Benchmark for PuNi3-type YNi3

### Volume
| source | value | notes |
|---|---|---|
| DFT (PBEsol) | 13.81 Å³/atom | calculated |
| DFT (PBE) | 14.51 Å³/atom | calculated |
| r2SCAN meta-GGA | 14.12 Å³/atom | calculated |
| SevenNet-l3i5 (machine-learned potential) | 14.44 Å³/atom | calculated |
| expt. | 14.57 Å³/atom | diffraction |